Computed values

* tetragonal Ti₂Cd (I4/mmm): DFT-HSE06 atomic volume 18.2 A^3/atom [measured: volume 18.36 Å³/atom (diffraction)]
* tetragonal ZrFeNiSi₂ (I-4m2): DFT-PBEsol stiffness matrix element C33 329.6 GPa, stiffness matrix element C44 115.5 GPa, isotropic Poisson ratio (VRH) 0.263, polycrystalline P-wave velocity 7.209 km/s, speed of sound (shear waves, polycrystal) 4.085 km/s, θ_D from the mean sound velocity 570.5 K
* Fe3PtPd2 (Cmmm): DFT-r2SCAN (remark: without LO-TO splitting) ω_max(Γ) 246 cm-1
* tetragonal Zr₃Rh₂Cu (P4/mmm): r²SCAN+rVV10 atomic volume 17.3 A^3/atom
* ScNbMoGa (P4mm): DFT-r2SCAN atomic volume 17.6 A^3/atom
* W3Fe (Fm-3m): DFT-PBEsol (remark: not the ground state) lowest optical-branch frequency at the BZ center (negative for an imaginary mode) 155.0 cm-1
* rock-salt indium(III) phosphide (Fm-3m), -2.25% axial strain in the [111] direction: revTPSS atomic volume 20.4 A^3/atom [measured: unstrained InP (F-43m): volume 25.41 Å³/atom (diffraction)]
* Ag2Zn2AlGaSe6 (P1): DFT-HSE06 atomic volume 24.4 A^3/atom
* Ti6O (P-31m): SevenNet-l3i5 (machine-learned potential) atomic volume 15.4 A^3/atom [measured: volume 15.43 Å³/atom (diffraction)]
* monoclinic In₂Pb (C2/m): DFT-HSE06 near-Fermi-level density of states (DOS, window half-width ≈ 0.2 eV) 0.387 states/eV per atom
* trigonal HfNbRuN₃ (P312): PET-OMat-S (machine-learned potential) lowest optical-branch frequency at the BZ center (negative for an imaginary mode) -38.07 cm-1
* tetragonal Pd₂CuAl₃ (P4/mmm): DFT-PBEsol resistivity ρ at 300 K 9.3 uOhm cm
* orthorhombic Zn₃S₂Se (Cmc2₁): GW (G₀W₀@HSE06) calculated electronic band gap 3.71 eV
* Ru3AuAl4 (Pmmm): WC near-Fermi-level density of states (DOS, window half-width ≈ 0.2 eV) 0.219 states/eV per atom
* tetragonal TaMoRu₄Rh₂ (P4/mmm): PET-OMat-S (machine-learned potential) bulk elastic modulus 271 GPa
* hexagonal ReIr₃ (P6₃/mmc): DFT-HSE06 (remark: doubtful: it includes the strain energy of another functional's geometry) ΔE_f -0.15 eV per atom
* trigonal Mo₂CrS₂Se₄ (P3m1), (0001)-plane biaxial strain: -1%: r²SCAN+rVV10 (remark: not the ground state; doubtful; without LO-TO splitting) ω_max(Γ) 478 cm-1
* rhombohedral KInCl₃ (R3): DFT (LDA) calculated electronic band gap 2.05 eV
* tetragonal Sc₂RuNi (P4/mmm): DFT-HSE06 lowest optical-branch frequency at the BZ center (negative for an imaginary mode) 145.3 cm-1
* rhombohedral RbKO (R-3m): DFT-HSE06 (remark: doubtful) hole effective mass m_h* harmonically averaged over directions 3.704 m_e
* alpha-silver aluminum oxide, (10-10)-plane biaxial strain: +1.5%: DFT-r2SCAN atomic volume 11.2 A^3/atom [measured: unstrained AgAlO2 (P63/mmc): volume 11.09 Å³/atom (diffraction)]
* cubic zinc telluride (ZnTe) (F-43m), at p = 6 GPa: DFT-PBEsol (remark: without LO-TO splitting) ω_max(Γ) 212 cm-1 [measured: ZnTe (zinc blende, F-43m) at ambient pressure: highest zone-centre phonon 177 cm⁻¹ (single crystal, 300 K, off-resonance Raman)]
* tetragonal BaAu₂P₄ (I4/mmm): DFT-PBEsol atomic volume 21.2 A^3/atom [measured: BaAu2P4 (Fddd): volume 22.54 Å³/atom (293 K, diffraction)]
* orthorhombic Co₂RhNi₃Sc₆ (Immm): DFT-PBEsol ΔE_f -0.53 eV per atom